First-principles data

Calculations on vacancy-ordered double perovskite Cs<sub>2</sub>HfI<sub>6</sub> with rSCAN yield a computed E<sub>g</sub>^dir of 2.550 eV.
With DFT-PBEsol, we obtain for SrAg2Se2 (P-3m1) a computed E<sub>g</sub>^dir of 0.417 eV.
Measurements on unstrained CdTe (cubic, F-43m) find a band gap of 1.45 eV. With DFT (LDA), we obtain for zinc-blende CdTe (F-43m) (+3% uniaxial deformation along [001]) a computed E<sub>g</sub>^dir of 0.335 eV.
With GW (G₀W₀@r2SCAN), we obtain for MgCd3S4 (I-42m) a computed E<sub>g</sub>^dir of 2.982 eV.
With PBEsol+SOC, we obtain for beta-Zn<sub>2</sub>P<sub>2</sub>O<sub>7</sub> (C2/m) a computed E<sub>g</sub>^dir of 4.298 eV.
Calculations on Sr<sub>2</sub>LaYAg<sub>2</sub>Se<sub>6</sub> (Cm) (in the Sr<sub>2</sub>YLuAg<sub>2</sub>Se<sub>6</sub> lattice) with HISS+SOC yield a computed E<sub>g</sub>^dir of 1.657 eV.
When unstrained SiO2 (P42/mnm) is measured, the optical gap is 8.75 eV (single crystal, 290 K, optical absorption threshold). Calculations on β-cristobalite SiO<sub>2</sub> (I-42d) ((001) plane strained biaxially by +1.6%, remaining dimensions unchanged) with DFT-PBEsol yield a computed E<sub>g</sub>^dir of 5.744 eV.
With r2SCANh, we obtain for SrAs3 (C2/m) a computed E<sub>g</sub>^dir of 1.311 eV.
With DFT (LDA), we obtain for montroydite (HgO) (Pnma) ((001) in-plane biaxial strain of +2%) a computed E<sub>g</sub>^dir of 1.476 eV.
With r2SCANh, we obtain for BeHg<sub>3</sub>S<sub>2</sub>Se<sub>2</sub> (Fmm2) ((001) in-plane biaxial strain of +1%) a computed E<sub>g</sub>^dir of 1.081 eV, a total energy per atom referenced to zero strain of 0.910 meV per atom and an average in-plane stress (tensile positive) of 0.606 GPa.
With HSE06+D3(BJ), we obtain for Ti2Sn3S7Se3 (P3m1) (-0.75% uniaxial strain along [11-20]) a computed E<sub>g</sub>^dir of 0.858 eV, a total energy per atom referenced to zero strain of 0.620 meV per atom and a uniaxial stress (+ tensile, − compressive) of -1.168 GPa.
Calculations on Na<sub>2</sub>Ga<sub>2</sub>SeTe<sub>3</sub> (C2) with DFT-r2SCAN yield a computed E<sub>g</sub>^dir of 2.072 eV.